{"compound": "Ti₃CN₂ (001) surface", "space_group": "Cmcm, orthorhombic", "system": "slab thickness = 8.5 Å", "method": "hybrid DFT (HSE06)", "calculated electronic band gap [eV]": 0.00}
{"compound": "Rb2NiH4", "system": "(100) film, about 9 Å thick (on the ordered crystal's own axes), with F for the outermost H", "method": "hybrid DFT (HSE06)", "calculated electronic band gap [eV]": 3.51}
{"compound": "Ag3Hg2In3Te4Se4", "space_group": "P2", "method": "rMS-RPBEl", "calculated electronic band gap [eV]": 0.00}
{"compound": "RuAl2", "space_group": "Fddd", "method": "TASK", "calculated electronic band gap [eV]": 0.27, "measured": "band gap 0.3 eV (polycrystal, 95% dense, Arrhenius fit of resistivity above 500 K)"}
{"compound": "intermetallic Co₃Ni (112̄0) surface", "space_group": "R3̄m, rhombohedral", "system": "slab thickness = 3.7 Å", "method": "HSE03", "calculated electronic band gap [eV]": 0.00}
{"compound": "ZrNi3Zn2", "space_group": "P-3m1", "method": "hybrid DFT (HSE06)", "calculated electronic band gap [eV]": 0.00}
{"compound": "Ca3InGa", "space_group": "Cmcm", "system": "(001) surface, 10.5 Å film", "method": "DFT (r2SCAN)", "calculated electronic band gap [eV]": 0.00}
{"compound": "strontium gallium aluminum selenide SrGaAlSe₄", "space_group": "P4/nbm, tetragonal", "system": "(101) surface plane, slab thickness = 9.6 Å", "method": "DFT (r2SCAN)", "calculated electronic band gap [eV]": 2.41}
{"compound": "Ni6In2C", "space_group": "Fm-3m", "system": "(111) surface, 13.0 Å film", "method": "hybrid DFT (HSE06)", "calculated electronic band gap [eV]": 0.00}
{"compound": "TaNbMo2", "space_group": "P4/mmm", "system": "(110) surface, 4.5 Å film", "method": "DFT (PBEsol)", "calculated electronic band gap [eV]": 0.00}
{"compound": "GaIn₃P₃As", "space_group": "Pm, monoclinic", "method": "DFT (r2SCAN)", "calculated electronic band gap [eV]": 0.65}
{"compound": "lanthanum monogermanide", "space_group": "P2₁/m, monoclinic", "method": "HSE03", "calculated electronic band gap [eV]": 0.00, "measured": "LaGe (Pnma): band gap 0 eV (metallic, no gap)"}
{"compound": "ordered CaGa₁.₅Al₀.₅ (010) surface", "space_group": "Cm, monoclinic", "system": "slab thickness = 9.0 Å", "method": "hybrid DFT (HSE06)", "calculated electronic band gap [eV]": 0.00}
{"compound": "intermetallic Sc₂Au₂Zn₃", "system": "film with its surfaces parallel to the (100) planes, about 9 Å thick, orientation given in the ordered crystal's axes, with platinum in place of the outermost gold", "method": "optPBE-vdW", "calculated electronic band gap [eV]": 0.00}
{"compound": "intermetallic Ta₄Nb₅Rh (101) surface", "space_group": "P4/mmm, tetragonal", "system": "slab thickness = 9.6 Å", "method": "DFT (r2SCAN)", "calculated electronic band gap [eV]": 0.00}
{"compound": "Sn₄Ge₄Se₅Te₃", "space_group": "Pm, monoclinic", "system": "two-dimensional (2D) nanosheet, 2-layer-thick film", "method": "hybrid DFT (HSE06)", "remark": "doubtful: the cells may differ in a second way, such as a distortion that only some of them made, so their differences needn't come from the stated change", "calculated electronic band gap [eV]": 0.63}
{"compound": "ordered MoS₀.₆Se₁.₄", "space_group": "Cm, monoclinic", "system": "two-dimensional (2D) nanosheet, 2-layer-thick film", "method": "HSE06+D3(BJ)", "calculated electronic band gap [eV]": 1.65}
{"compound": "YCuS2", "space_group": "P3m1", "method": "GW (G0W0 from PBE)", "calculated electronic band gap [eV]": 2.09}
{"compound": "PdCd", "system": "(110) film, about 11 Å thick, with Zn for the outermost Cd", "method": "TM", "calculated electronic band gap [eV]": 0.00}
{"compound": "intermetallic CrRh₅", "space_group": "P6̄2m, hexagonal", "method": "DFT (PBEsol)", "calculated electronic band gap [eV]": 0.00}
{"compound": "Ag4Cu", "space_group": "P4/nmm", "system": "(100) surface, 8.6 Å film", "method": "hybrid DFT (HSE06)", "calculated electronic band gap [eV]": 0.00}
{"compound": "intermetallic Hf₂TaIr (110) surface", "space_group": "P4/mmm, tetragonal", "system": "slab thickness = 4.6 Å", "method": "HSEsol", "calculated electronic band gap [eV]": 0.00}
{"compound": "Ga₂SiSe (110) surface", "space_group": "I4̄2d, tetragonal", "system": "slab thickness = 6.0 Å", "method": "hybrid DFT (HSE06)", "calculated electronic band gap [eV]": 0.80}
{"compound": "intermetallic Sc₃RhAl₃Sn₂ (101̄0) surface", "space_group": "P6̄2m, hexagonal", "system": "slab thickness = 12.0 Å", "method": "DFT (PBEsol)", "calculated electronic band gap [eV]": 0.00}
{"compound": "Sc₃CP", "space_group": "Cmcm, orthorhombic", "method": "DFT (PBEsol)", "calculated electronic band gap [eV]": 0.00}
{"compound": "intermetallic MoIr₈", "system": "film with its surfaces parallel to the (100) planes, ~8 Å slab cut parallel to {110} of the cubic parent structure, with Pd occupying the outermost Ir sites", "method": "hybrid DFT (HSE06)", "calculated electronic band gap [eV]": 0.00}
{"compound": "titanium niobium silicide TiNbSi₄", "space_group": "C2/m, monoclinic", "system": "(110) surface plane, slab thickness = 10.2 Å", "method": "HSEsol", "calculated electronic band gap [eV]": 0.00}
{"compound": "intermetallic TaPt₂ (001) surface", "space_group": "Pnma, orthorhombic", "system": "slab thickness = 17.0 Å", "method": "hybrid DFT (HSE06)", "calculated electronic band gap [eV]": 0.00}
{"compound": "molybdenum chromium ruthenium nitride Mo₂CrRuN₄", "space_group": "P3m1, trigonal", "method": "MS-B86bl", "calculated electronic band gap [eV]": 0.00}
{"compound": "La₃P₂S (112̄0) surface", "space_group": "P3̄m1, trigonal", "system": "slab thickness = 10.5 Å", "method": "WC", "calculated electronic band gap [eV]": 0.00}
{"compound": "indium aluminum gallium selenide In₂Al₃GaSe₆", "space_group": "Cm, monoclinic", "method": "r²SCAN+D3(BJ)", "calculated electronic band gap [eV]": 1.66}
{"compound": "intermetallic Sc₄RuCo (100) surface", "space_group": "I422, tetragonal", "system": "slab thickness = 12.5 Å", "method": "N12", "calculated electronic band gap [eV]": 0.00}